Calculated properties

[r2SCAN+U] Fr₂RbCoF₆ in Immm: field gradient Vzz (Fr) = -1.96 ×10²¹ V/m², field gradient's asymmetry (Fr) = 0.80, field gradient Vzz (Rb) = -0.58 ×10²¹ V/m², field gradient's asymmetry (Rb) = 0.74, quadrupole coupling size (Rb) = 1.86 MHz, highest NQR line (Rb) = 1.01 MHz
[r²SCAN] Na₅HfAs₃ in P2₁/c: field gradient Vzz (Hf) = 16.6 ×10²¹ V/m², field gradient's asymmetry (Hf) = 0.12, quadrupole coupling size (Hf) = 1351 MHz, highest NQR line (Hf) = 289 MHz
[r2SCAN+U] K₄LiPu₃O₈ in C2/m: field gradient Vzz (Li) = 0.09 ×10²¹ V/m², field gradient's asymmetry (Li) = 0.07, quadrupole coupling size (Li) = 0.090 MHz, highest NQR line (Li) = 0.045 MHz
[r²SCAN] K₂Na₂LiReO₆ in C2/m: field gradient Vzz (Re) = -16.8 ×10²¹ V/m², field gradient's asymmetry (Re) = 0.54, quadrupole coupling size (Re) = 786 MHz, highest NQR line (Re) = 224 MHz
[r²SCAN] Y₅Mg₄Al₄ in I4/m: field gradient Vzz (Mg) = 1.06 ×10²¹ V/m², field gradient's asymmetry (Mg) = 0.36, quadrupole coupling size (Mg) = 5.12 MHz, highest NQR line (Mg) = 1.50 MHz, field gradient Vzz (Al) = 1.12 ×10²¹ V/m², field gradient's asymmetry (Al) = 0.56
[r²SCAN] strontium sulphate in P6₄22: field gradient Vzz (Sr) = -5.30 ×10²¹ V/m², field gradient's asymmetry (Sr) = 0.78, quadrupole coupling size (Sr) = 39.1 MHz, highest NQR line (Sr) = 6.18 MHz, field gradient Vzz (S) = -0.119 ×10²¹ V/m², field gradient's asymmetry (S) = 0.16; vs measured: SrSO4 (Pnma): field gradient asymmetry 0.7 (for Sr, by solid-state NMR, on a powder), quadrupole coupling 28.3 MHz (for Sr, for ⁸⁷Sr, by solid-state NMR, on a powder), field gradient asymmetry 0.84 (for S, give or take 0.1, by solid-state NMR)
[r²SCAN] ScMg₄Zr in Pmmm: field gradient Vzz (Sc) = -3.43 ×10²¹ V/m², field gradient's asymmetry (Sc) = 0.21, quadrupole coupling size (Sc) = 18.2 MHz, highest NQR line (Sc) = 3.89 MHz, field gradient Vzz (Zr) = -5.62 ×10²¹ V/m², field gradient's asymmetry (Zr) = 0.18
[r²SCAN] Sr₂Rh₄SnSb₃ in P-4m2: field gradient Vzz (Sr) = 1.49 ×10²¹ V/m², field gradient's asymmetry (Sr) = 0.59, quadrupole coupling size (Sr) = 11.0 MHz, highest NQR line (Sr) = 1.78 MHz, field gradient Vzz (Sn) = -14.2 ×10²¹ V/m², field gradient's asymmetry (Sn) = 0.00
[r²SCAN] CaDyReH6 in F-43m: field gradient Vzz (Ca) = 0.00 ×10²¹ V/m², field gradient Vzz (Dy) = 0.00 ×10²¹ V/m², field gradient Vzz (Re) = 0.00 ×10²¹ V/m², field gradient Vzz (H) = 0.89 ×10²¹ V/m², field gradient's asymmetry (H) = 0.02, quadrupole coupling size (H) = 0.062 MHz
[r²SCAN] V3GaC2 in P63/mmc: field gradient Vzz (Ga) = -12.5 ×10²¹ V/m², field gradient's asymmetry (Ga) = 0.00, quadrupole coupling size (Ga) = 51.6 MHz, highest NQR line (Ga) = 25.8 MHz, field gradient Vzz (C) = 0.21 ×10²¹ V/m², field gradient's asymmetry (C) = 0.00
[r2SCAN+rVV10] Sr₃YS₄ in Cmmm: field gradient Vzz (Y) = 0.82 ×10²¹ V/m², field gradient's asymmetry (Y) = 0.93
[r2SCAN+rVV10] KCdIrCl6 in P312: field gradient Vzz (K) = -1.14 ×10²¹ V/m², field gradient's asymmetry (K) = 0.00, quadrupole coupling size (K) = 1.66 MHz, highest NQR line (K) = 0.831 MHz, field gradient Vzz (Cd) = 3.73 ×10²¹ V/m², field gradient's asymmetry (Cd) = 0.00
[r2SCAN+rVV10] potassium tetrabromomercurate(II) in Pbam: field gradient Vzz (K) = 0.77 ×10²¹ V/m², field gradient's asymmetry (K) = 0.96, quadrupole coupling size (K) = 1.12 MHz, highest NQR line (K) = 0.642 MHz
[r²SCAN] Nb₂MnNi₉ in P4/mmm: field gradient Vzz (Nb) = 0.90 ×10²¹ V/m², field gradient's asymmetry (Nb) = 0.00, quadrupole coupling size (Nb) = 6.94 MHz, highest NQR line (Nb) = 1.16 MHz, field gradient Vzz (Mn) = 0.30 ×10²¹ V/m², field gradient's asymmetry (Mn) = 0.00
[r²SCAN] ScZr₂Ni₄Ge₂Si₂ in Immm: field gradient Vzz (Ge) = 8.66 ×10²¹ V/m², field gradient's asymmetry (Ge) = 0.10, quadrupole coupling size (Ge) = 41.0 MHz, highest NQR line (Ge) = 6.84 MHz, field gradient Vzz (Si) = -2.13 ×10²¹ V/m², field gradient's asymmetry (Si) = 0.01
[r²SCAN] MnRh4 in I4/m: field gradient Vzz (Mn) = 0.26 ×10²¹ V/m², field gradient's asymmetry (Mn) = 0.00, quadrupole coupling size (Mn) = 2.11 MHz, highest NQR line (Mn) = 0.633 MHz, field gradient Vzz (Rh) = 1.23 ×10²¹ V/m², field gradient's asymmetry (Rh) = 0.34
[r2SCAN+rVV10] In₄IBrCl₂ in P2/m: field gradient Vzz (I) = 11.2 ×10²¹ V/m², field gradient's asymmetry (I) = 0.89, quadrupole coupling size (I) = 186 MHz, highest NQR line (I) = 50.1 MHz, field gradient Vzz (Br) = -8.07 ×10²¹ V/m², field gradient's asymmetry (Br) = 0.71
[r²SCAN] MgSc₃Zr₂N₆ in C2/m: field gradient Vzz (Mg) = 0.10 ×10²¹ V/m², field gradient's asymmetry (Mg) = 0.32, quadrupole coupling size (Mg) = 0.487 MHz, highest NQR line (Mg) = 0.143 MHz, field gradient Vzz (Zr) = -1.15 ×10²¹ V/m², field gradient's asymmetry (Zr) = 0.19
[r²SCAN] Zr₅PdSb₃ in P6₃/mcm: field gradient Vzz (Pd) = 1.02 ×10²¹ V/m², field gradient's asymmetry (Pd) = 0.00, quadrupole coupling size (Pd) = 16.4 MHz, highest NQR line (Pd) = 4.91 MHz, field gradient Vzz (Sb) = 3.42 ×10²¹ V/m², field gradient's asymmetry (Sb) = 0.31
[r2SCAN+rVV10] Ba₂NiNpS₅ in Cmc2₁: field gradient Vzz (Ni) = 6.31 ×10²¹ V/m², field gradient's asymmetry (Ni) = 0.18, quadrupole coupling size (Ni) = 24.7 MHz, highest NQR line (Ni) = 12.4 MHz
[r2SCAN+U+rVV10] K₂NaVI₆ in R-3: field gradient Vzz (K) = 1.07 ×10²¹ V/m², field gradient's asymmetry (K) = 0.00, quadrupole coupling size (K) = 1.56 MHz, highest NQR line (K) = 0.778 MHz, field gradient Vzz (Na) = 0.147 ×10²¹ V/m², field gradient's asymmetry (Na) = 0.00
[r²SCAN] Ti₃TaRu₄ in I4/mmm: field gradient Vzz (Ta) = 0.30 ×10²¹ V/m², field gradient's asymmetry (Ta) = 0.00, quadrupole coupling size (Ta) = 23.3 MHz, highest NQR line (Ta) = 4.98 MHz, field gradient Vzz (Ru) = -0.12 ×10²¹ V/m², field gradient's asymmetry (Ru) = 0.01
[r²SCAN] InAlP₂ in P-4m2: field gradient Vzz (In) = -3.10 ×10²¹ V/m², field gradient's asymmetry (In) = 0.00, quadrupole coupling size (In) = 57.9 MHz, highest NQR line (In) = 9.65 MHz, field gradient Vzz (Al) = 0.73 ×10²¹ V/m², field gradient's asymmetry (Al) = 0.00
[r²SCAN] CaMgRh in P-62m: field gradient Vzz (Ca) = -0.82 ×10²¹ V/m², field gradient's asymmetry (Ca) = 0.81, quadrupole coupling size (Ca) = 0.807 MHz, highest NQR line (Ca) = 0.161 MHz, field gradient Vzz (Mg) = -0.79 ×10²¹ V/m², field gradient's asymmetry (Mg) = 0.12
[r2SCAN+U] Ba₃MnMo₂O₉ in C2: field gradient Vzz (Mn) = 0.97 ×10²¹ V/m², field gradient's asymmetry (Mn) = 0.56, quadrupole coupling size (Mn) = 7.72 MHz, highest NQR line (Mn) = 2.20 MHz, field gradient Vzz (Mo) = -4.50 ×10²¹ V/m², field gradient's asymmetry (Mo) = 0.57
[r2SCAN+U] CoSO4 in Cmcm: field gradient Vzz (Co) = -8.91 ×10²¹ V/m², field gradient's asymmetry (Co) = 0.23, quadrupole coupling size (Co) = 90.5 MHz, highest NQR line (Co) = 19.3 MHz, field gradient Vzz (S) = 0.82 ×10²¹ V/m², field gradient's asymmetry (S) = 0.37
[r²SCAN] CrHf₂S₄ in C2/m: field gradient Vzz (Cr) = -1.13 ×10²¹ V/m², field gradient's asymmetry (Cr) = 0.65, quadrupole coupling size (Cr) = 4.10 MHz, highest NQR line (Cr) = 2.19 MHz, field gradient Vzz (Hf) = -7.58 ×10²¹ V/m², field gradient's asymmetry (Hf) = 0.15
[r²SCAN] W₂Cr₃Si in R-3m: field gradient Vzz (Si) = -4.30 ×10²¹ V/m², field gradient's asymmetry (Si) = 0.00
[r²SCAN] Ni₈Bi₈SI in P4: field gradient Vzz (S) = -3.10 ×10²¹ V/m², field gradient's asymmetry (S) = 0.00, quadrupole coupling size (S) = 5.21 MHz, highest NQR line (S) = 2.60 MHz, field gradient Vzz (I) = -22.6 ×10²¹ V/m², field gradient's asymmetry (I) = 0.00
[r²SCAN] LaNiPdAl₅ in Imm2: field gradient Vzz (La) = 13.5 ×10²¹ V/m², field gradient's asymmetry (La) = 0.02, quadrupole coupling size (La) = 67.0 MHz, highest NQR line (La) = 14.4 MHz, field gradient Vzz (Ni) = 1.44 ×10²¹ V/m², field gradient's asymmetry (Ni) = 0.72
[r²SCAN] tetrapotassium divanadate in C2/m: field gradient Vzz (V) = 4.03 ×10²¹ V/m², field gradient's asymmetry (V) = 0.31, quadrupole coupling size (V) = 5.06 MHz, highest NQR line (V) = 1.07 MHz
[r2SCAN+rVV10] BaSeS2 in C2/c: field gradient Vzz (Ba) = 11.9 ×10²¹ V/m², field gradient's asymmetry (Ba) = 0.03, quadrupole coupling size (Ba) = 68.0 MHz, highest NQR line (Ba) = 34.0 MHz, field gradient Vzz (Se) = -56.5 ×10²¹ V/m², field gradient's asymmetry (Se) = 0.42